Calculated properties

rhombohedral BaB2VO6 in R-3; r2SCAN+rVV10; largest atomic spin magnetic moment: 0.886 μ_B
PbFCl-type terbium oxide chloride(100) surface, 5.8 Å thin film; N12-SX; largest atomic spin magnetic moment: 5.897 μ_B
NiGeO3 in R-3, (0001) surface, 4.5 Å film; HISS; largest atomic spin magnetic moment: 1.691 μ_B
orthorhombic samarium oxide fluoride(100) surface in Pnma, 6.1 Å thin film; PBEsol; largest atomic spin magnetic moment: 4.929 μ_B
CaCdI4 in C2/m, neutral I-on-Ca antisite, 36-atom cell; r2SCAN+D3(BJ) (remark: doubtful); largest atomic spin magnetic moment: 1.158 μ_B
cubic dinickel orthosilicate in Fd-3m; r2SCAN; largest atomic spin magnetic moment: 1.683 μ_B [expt.: Ni2SiO4 (Pnma): ordered moment = 2.03 μB (for Ni, 2 K, neutron powder diffraction)]
triclinic cupric tungstate(100) surface, 9.3 Å thin film; r2SCAN (remark: not the ground state; doubtful: the run may have ended in a false, metastable or unconverged electronic or spin state); largest atomic spin magnetic moment: 0.610 μ_B
MnGe4Se5, thin film exposing the (100) face, ca. 9 Å thick, outermost germanium exchanged for lead; r2SCAN; largest atomic spin magnetic moment: 4.362 μ_B
tetragonal LaNiO2 in P4/mmm; HISS; largest atomic spin magnetic moment: 1.002 μ_B
DyAgTe2 in P-421m; HSE06; largest atomic spin magnetic moment: 5.011 μ_B
rhombohedral NiB2SiO6 in R-3; r2SCAN+rVV10; largest atomic spin magnetic moment: 1.725 μ_B
tetragonal potassium monoferrite in I-42d; r2SCAN+rVV10; largest atomic spin magnetic moment: 3.637 μ_B [expt.: KFeO2 (Pbca): ordered moment = 3.91 μB (for Fe, neutron powder diffraction)]
rhombohedral GeCr2VSe6 in R3; HSE06; largest atomic spin magnetic moment: 3.126 μ_B
cubic dimagnesium silicate in Fd-3m, Mg-site Lu, site fraction 1/8; PBEsol (remark: doubtful: differences from other cells or methods may come from unequal k-meshes, smearings or other settings); largest atomic spin magnetic moment: 0.051 μ_B
monoclinic CaCr2O6 in C2/m; PBEsol; largest atomic spin magnetic moment: 0.962 μ_B
monoclinic SrAgVTe3(100) surface in P21/m, 7.6 Å thin film; HISS; largest atomic spin magnetic moment: 2.270 μ_B
CsMnAs in P4/nmm, Sb substituting for Mn, 1 in 8; r2SCAN; largest atomic spin magnetic moment: 4.225 μ_B
rhombohedral LaFe(11-20) surface in R-3m, 5.9 Å thin film; HSE06 (remark: doubtful: the result may owe much to the strain of another method's geometry); largest atomic spin magnetic moment: 2.496 μ_B
åkermanite-type Sr2CuSi2O7; PBEsol; largest atomic spin magnetic moment: 0.622 μ_B
rhombohedral Zn7S3Se4 in R3m, Se-site Bi (site 2 of 4), site fraction 1/12; MVS; largest atomic spin magnetic moment: 0.361 μ_B
LaMn2SiN in Cmcm; HSE03 (remark: not the ground state); largest atomic spin magnetic moment: 3.014 μ_B
orthorhombic calcium zirconium hexafluoride in Cmme, neutral Ca-on-Zr antisite defect, 32-atom host supercell; r2SCAN (remark: doubtful: the cell's symmetry or starting geometry may have kept it from a lower structure); largest atomic spin magnetic moment: 0.304 μ_B
Sr3NiIrO6 in R-3c, In substituting for Ni, 1 in 4; r2SCAN; largest atomic spin magnetic moment: 1.651 μ_B
CdMn2Br6 in C2/m; N12; largest atomic spin magnetic moment: 4.363 μ_B